We ran DFT (r2SCAN) on Y2Ir2Zn (space group Immm) and found that its electron-phonon coupling parameter is 0.441 and its electronic mean free path at room temperature is 6.662 nm. We ran PET-OMAD-S (machine-learned potential) on ordered Si0.5Sn0.5 (space group P-4m2) and found that its E_form is 0.1 eV/atom. When 2H-tin disulfide (space group P-3m1) ((10-10) biaxial strain, ε∥ = +1.6%, ε⊥ = 0) is calculated with CHGNet 0.3.0+D3(BJ) (machine-learned potential) (remark: without LO-TO splitting), the highest Γ-point phonon frequency is 243 cm⁻¹. In experiments on unstrained SnS2 (P-3m1), the highest zone-centre phonon is 339 cm⁻¹ (single crystal, room-temperature far-infrared reflectivity). When Mg4Bi2AsPO12 (space group Amm2) (at 3 GPa) is calculated with M06-SX, the calculated electronic band gap is 5.4 eV. We ran DFT-PBEsol on NiCu2Al (space group P4/mmm) and found that its near-Fermi-level density of states (DOS, window half-width ≈ 0.2 eV) is 0.455 states/eV per atom, its mean magnitude of the group velocity on the Fermi surface is 5.468 10⁵ m/s, its Hill shear modulus is 66.14 GPa, its VRH Young's modulus is 175.7 GPa, its elastic modulus C11 is 212.4 GPa and its elastic modulus C12 is 163.1 GPa. When Ba2PCl (space group R-3m) is calculated with PET-OMAD-S (machine-learned potential), the E_form is -1.7 eV/atom. We ran hybrid DFT (HSE06) on Hg3Be3Se4Te2 (space group P3m1) and found that its volume per atom is 25 Å3/atom. We ran PET-OMAD-S (machine-learned potential) on CdHg2ZnS4 (space group I-42m) and found that its bulk modulus is 63 GPa. We ran TPSS on MgZnSe2 (space group Pmn21) and found that its me* is 0.17 m_0. When Ti6BSb2 (space group P-62m) is calculated with DFT (r2SCAN) (remark: doubtful), the room-temperature resistivity is 70 uOhm cm. When Zn5NiO6 (space group C2/m) is calculated with DFT (r2SCAN), the lowest optical phonon frequency at Γ (imaginary shown as negative) is 138.7 cm⁻¹. When CdPbO3 (space group R-3) (on the lattice of CdSnO3) is calculated with PBE0, the calculated Eg^dir is 2.135 eV.